DFT results

AsIn4NP2 (space group Pmm2, orthorhombic), sulfur substituting for nitrogen, on 1 of 4 sublattice sites by r2SCAN+D3(BJ) → density of states within about 0.4 eV of the Fermi energy 0.107 states/eV per atom
AsGaIn2P2 (space group I-4m2, tetragonal), (100) surface plane, slab thickness = 4.1 Å by DFT-HSE06 → theoretical direct gap Eg,dir 1.961 eV
Pd9Sc2Te (space group P4/mmm, tetragonal), platinum substituting for palladium (site 4 of 4), doped with 5.56% platinum by DFT-r2SCAN (remark: doubtful) → density of states within about 0.4 eV of the Fermi energy 0.563 states/eV per atom
LiLa2FeO6 (space group R-3), F substituting for O, 1 in 24 by DFT-r2SCAN (remark: not the ground state) → substitutional energy -1.71 eV
Hf5Te4 (space group I4/m, tetragonal), (110) surface plane, slab thickness = 7.5 Å by DFT-r2SCAN → work function φ 3.49 eV
CoIr (space group I41/amd, tetragonal), (001) surface plane, slab thickness = 3.7 Å by DFT-PBEsol → theoretical band gap 0.00 eV
CNi6Zn2 (space group Fm-3m, cubic), (111) surface plane, slab thickness = 8.3 Å by DFT-r2SCAN → average nearest-neighbour interatomic distance 2.001 Å, film thickness measured between the outermost atomic centers 6.509 Å, minimum nearest-neighbour distance 1.831 Å
Al2Co2Ti (space group I4/mmm, tetragonal), hafnium substituting for titanium, on 1 of 5 sublattice sites by DFT-PBEsol (remark: doubtful: the average over energy may be far from the value at the Fermi level itself, and can even change the other way) → density of states within about 0.4 eV of the Fermi energy 0.940 states/eV per atom, near-EF spin polarization -30.61 %
wolframite-type MgWO4 (space group P2/c), Cu substituting for Mg, 1 in 4 by DFT-HSE06 (remark: doubtful) → theoretical largest Eg near the Fermi energy 3.136 eV; vs lab value: undoped MgWO4 (wolframite, monoclinic, P2/c): band gap = 4.06 eV
Al2CuGaIr2Ti3 (space group Amm2, orthorhombic) by DFT-r2SCAN → density of states within about 0.4 eV of the Fermi energy 0.476 states/eV per atom
Co2FeW (space group P4/mmm, tetragonal), zinc substituting for iron, on 1 of 8 sublattice sites by DFT-PBEsol → density of states within about 0.4 eV of the Fermi energy 0.901 states/eV per atom
AgGe2Hf (space group P4/nmm, tetragonal), (100) surface plane, slab thickness = 9.6 Å by TASK → theoretical band gap 0.00 eV